Computed values

| Formula | Space group | System | Theory | Result | experiment |
|---|---|---|---|---|---|
| CdMg4O5 | I-4m2 | +1.6% biaxial strain in the (001) plane | DFT-r2SCAN | lattice constant a 3.339 Å; lattice constant c 22.83 Å; density 3.779 g/cm³; mean distance to the nearest neighbour 2.002 Å; shortest distance from Mg to its first shell of neighbours 1.975 Å; longest distance from Mg to its first shell of neighbours 1.987 Å | - |
| Al2Ga2P3As | Pm | at 1.5 GPa | DFT-PBEsol | lattice constant a 6.359 Å; lattice constant b 3.862 Å; lattice constant c 6.684 Å; density 3.655 g/cm³; mean distance to the nearest neighbour 2.358 Å; shortest distance from Ga to its first shell of neighbours 2.350 Å | - |
| Mn2Cu3NiO6 (manganese copper nickel oxide) | C2/m, monoclinic | - | PBE+U | lattice constant a 5.379 Å; lattice constant b 9.035 Å; lattice constant c 5.952 Å; β of the conventional cell 106.0 ° | - |
| PbGeCSi | P3m1, trigonal | - | rev-vdW-DF2 | lattice constant a 3.602 Å; lattice constant c 21.82 Å; density 6.500 g/cm³; mean distance to the nearest neighbour 2.232 Å; shortest distance from Ge to its first shell of neighbours 2.324 Å; longest distance from Ge to its first shell of neighbours 2.458 Å | - |
| beta-elemental tin | I41/amd, tetragonal | - | DFT-PBE | lattice constant a 5.930 Å; lattice constant c 3.227 Å; density 6.949 g/cm³; mean distance to the nearest neighbour 3.073 Å | a = 5.83, c = 3.182 Å (beta-Sn, tetragonal, powder, XRD), density = 7.28 g/cm³ (body-centred tetragonal) |
| RuAl2B6 (ruthenium aluminum boride) | R-3m, rhombohedral | - | DFT-PBE | lattice constant a 5.212 Å; lattice constant c 9.880 Å; density 4.713 g/cm³; mean distance to the nearest neighbour 1.953 Å | - |
| Mg-Co-In compound Mg2Co11In7 | P2/m, monoclinic | - | DFT-PBE | lattice constant a 7.177 Å; lattice constant b 4.322 Å; lattice constant c 10.16 Å; β of the conventional cell 91.90 ° | - |
| Li4Tl2CSe | R-3m, rhombohedral | - | DFT-PBE | lattice constant a 3.991 Å; lattice constant c 33.35 Å; density 5.712 g/cm³; mean distance to the nearest neighbour 2.586 Å | - |
| CoFe | R-3m | -0.75% uniaxial strain along [0001] | DFT-PBEsol | lattice constant a 2.496 Å; lattice constant c 11.99 Å; density 8.841 g/cm³; mean distance to the nearest neighbour 2.464 Å; shortest distance from Co to its first shell of neighbours 2.464 Å; longest distance from Co to its first shell of neighbours 2.496 Å | unstrained CoFe (phase not stated): density = 8.3 g/cm³ (Permendur, nominal 50% Co) |
| Li2NbBiO6 (lithium niobium bismuth oxide) | R-3, rhombohedral | ε_[0001] = -0.75%, uniaxial | DFT-PBEsol | lattice constant a 5.223 Å; lattice constant c 14.21 Å; density 6.110 g/cm³; mean distance to the nearest neighbour 1.970 Å; shortest distance from Bi to its first shell of neighbours 2.106 Å; longest distance from Bi to its first shell of neighbours 2.106 Å | - |
| Ba2Fe4P3Br3 | Amm2, orthorhombic | ε_[100] = -1.5%, uniaxial | DFT-PBEsol | lattice constant a 5.097 Å; lattice constant b 7.734 Å; lattice constant c 13.39 Å; density 5.227 g/cm³; mean distance to the nearest neighbour 2.456 Å; shortest distance from P to its first shell of neighbours 2.218 Å | - |
| Sn5Ge11 (tin germanide) | P3m1, trigonal | - | DFT-r2SCAN | lattice constant a 4.213 Å; lattice constant c 27.65 Å; density 5.442 g/cm³; mean distance to the nearest neighbour 2.527 Å; shortest distance from Sn to its first shell of neighbours 2.607 Å; longest distance from Sn to its first shell of neighbours 2.842 Å | - |
| Mn-Ni-Zn-Al compound Mn2NiZnAl4 | Pmmm, orthorhombic | (001) biaxial strain, ε = -3% | DFT-PBE | lattice constant a 2.724 Å; lattice constant b 5.444 Å; lattice constant c 7.124 Å; density 5.374 g/cm³; mean distance to the nearest neighbour 2.599 Å; shortest distance from Mn to its first shell of neighbours 2.575 Å | - |
| FeTeSe | Pmn21, orthorhombic | (001) biaxial strain, ε = +2% | DFT-PBE | lattice constant a 3.834 Å; lattice constant b 5.122 Å; lattice constant c 5.990 Å; density 7.408 g/cm³; mean distance to the nearest neighbour 2.458 Å; shortest distance from Se to its first shell of neighbours 2.428 Å | - |
| ZrTiS2Se2 | P3m1, trigonal | (0001) biaxial strain, ε = -3% | PBE+D3(BJ) | lattice constant a 3.453 Å; lattice constant c 11.72 Å; density 4.955 g/cm³; mean distance to the nearest neighbour 2.506 Å; shortest distance from Zr to its first shell of neighbours 2.507 Å; longest distance from Zr to its first shell of neighbours 2.651 Å | - |
| Ir-Co compound Ir3Co7 | P3m1, trigonal | - | DFT-PBEsol | lattice constant a 2.600 Å; lattice constant c 20.15 Å; density 13.93 g/cm³; mean distance to the nearest neighbour 2.478 Å; shortest distance from Co to its first shell of neighbours 2.421 Å; longest distance from Co to its first shell of neighbours 2.600 Å | - |
| SnGe3Se3Te | Pm, monoclinic | - | rVV10 | lattice constant a 4.557 Å; lattice constant b 4.109 Å; lattice constant c 11.65 Å; density 5.337 g/cm³; mean distance to the nearest neighbour 2.661 Å; β of the conventional cell 91.08 ° | - |
| W4MoN5 (tungsten molybdenum nitride) | Amm2, orthorhombic | ε_[010] = +2%, uniaxial | DFT-PBE | lattice constant a 2.884 Å; lattice constant b 2.929 Å; lattice constant c 24.76 Å; density 14.31 g/cm³; mean distance to the nearest neighbour 2.191 Å; shortest distance from Mo to its first shell of neighbours 2.214 Å | - |
| InGaNAs | R3m, rhombohedral | - | DFT-PBE | lattice constant a 3.812 Å; lattice constant c 18.77 Å; density 5.768 g/cm³; mean distance to the nearest neighbour 2.158 Å; shortest distance from Ga to its first shell of neighbours 1.964 Å; longest distance from Ga to its first shell of neighbours 1.964 Å | - |
| La2TaAsO8 | Cm | - | DFT-PBEsol | lattice constant a 14.08 Å; lattice constant b 3.906 Å; lattice constant c 5.541 Å; density 7.217 g/cm³; mean distance to the nearest neighbour 1.968 Å; β of the conventional cell 92.62 ° | - |
| Na3FeTi7O17 (sodium iron titanium oxide) | Cm, monoclinic | - | PBE+U | lattice constant a 15.27 Å; lattice constant b 3.771 Å; lattice constant c 12.27 Å; β of the conventional cell 95.70 ° | - |
| Ca2TiSnO6 (calcium titanium tin oxide) | Pmm2, orthorhombic | at a pressure of 16 GPa | DFT-PBEsol | lattice constant a 3.828 Å; lattice constant b 7.623 Å; lattice constant c 3.899 Å; density 5.002 g/cm³; mean distance to the nearest neighbour 1.992 Å; shortest distance from O to its first shell of neighbours 1.810 Å | - |
| CoCuInSb (cobalt copper indium antimonide) | Pmn21, orthorhombic | (001) biaxial strain, ε = +2.4% | DFT-PBE | lattice constant a 4.084 Å; lattice constant b 5.224 Å; lattice constant c 6.966 Å; density 8.024 g/cm³; mean distance to the nearest neighbour 2.581 Å; shortest distance from Sb to its first shell of neighbours 2.596 Å | - |
| Mg3Zn5O8 | Pm | - | DFT-r2SCAN | lattice constant a 7.639 Å; lattice constant b 3.255 Å; lattice constant c 7.642 Å; density 4.628 g/cm³; mean distance to the nearest neighbour 1.967 Å; β of the conventional cell 94.83 ° | - |
| ZrMo3Te8 (zirconium molybdenum telluride) | Pm, monoclinic | ε_[001] = +1.2%, uniaxial | rVV10 | lattice constant a 6.633 Å; lattice constant b 3.573 Å; lattice constant c 13.91 Å; density 7.069 g/cm³; mean distance to the nearest neighbour 2.806 Å; shortest distance from Mo to its first shell of neighbours 2.742 Å | - |
| Ni-Cu compound Ni3Cu | I4/mmm, tetragonal | ε_[110] = +1.5%, uniaxial | DFT-PBE | lattice constant a 3.576 Å; lattice constant c 6.998 Å; density 8.893 g/cm³; mean distance to the nearest neighbour 2.502 Å; shortest distance from Ni to its first shell of neighbours 2.502 Å; longest distance from Ni to its first shell of neighbours 2.547 Å | - |
| MgZnSnO4 | Imma | +0.8% biaxial strain in the (001) plane | DFT-PBEsol | lattice constant a 6.130 Å; lattice constant b 6.158 Å; lattice constant c 8.513 Å; density 5.629 g/cm³; mean distance to the nearest neighbour 2.011 Å; shortest distance from Zn to its first shell of neighbours 2.096 Å | - |
| In2Al2AsSb3 | Imm2 | at 2 GPa | DFT-r2SCAN | lattice constant a 5.683 Å; lattice constant b 5.778 Å; lattice constant c 11.76 Å; density 6.224 g/cm³; mean distance to the nearest neighbour 2.730 Å; shortest distance from Sb to its first shell of neighbours 2.740 Å | - |
| 2H-SiGe | - | ε_[1-100] = -1%, uniaxial | DFT-PBE | lattice constant a 3.916 Å; lattice constant c 6.516 Å; density 3.841 g/cm³; mean distance to the nearest neighbour 2.407 Å; shortest distance from Si to its first shell of neighbours 2.407 Å; longest distance from Si to its first shell of neighbours 2.435 Å | - |
| In3P2As | P3m1, trigonal | - | DFT-PBE | lattice constant a 4.268 Å; lattice constant c 10.46 Å; density 4.843 g/cm³; mean distance to the nearest neighbour 2.595 Å | - |
| Co-Ag-Cu compound CoAg2Cu2 | R3m, rhombohedral | - | DFT-PBEsol | lattice constant a 2.684 Å; lattice constant c 32.34 Å; density 9.918 g/cm³; mean distance to the nearest neighbour 2.600 Å; shortest distance from Cu to its first shell of neighbours 2.474 Å; longest distance from Cu to its first shell of neighbours 2.708 Å | - |
| BiSbSeTe2 | P1, triclinic | - | r2SCAN+D3(BJ) | lattice constant a 4.258 Å; lattice constant b 7.364 Å; lattice constant c 10.49 Å; density 6.881 g/cm³; mean distance to the nearest neighbour 2.921 Å; shortest distance from Te to its first shell of neighbours 2.918 Å | - |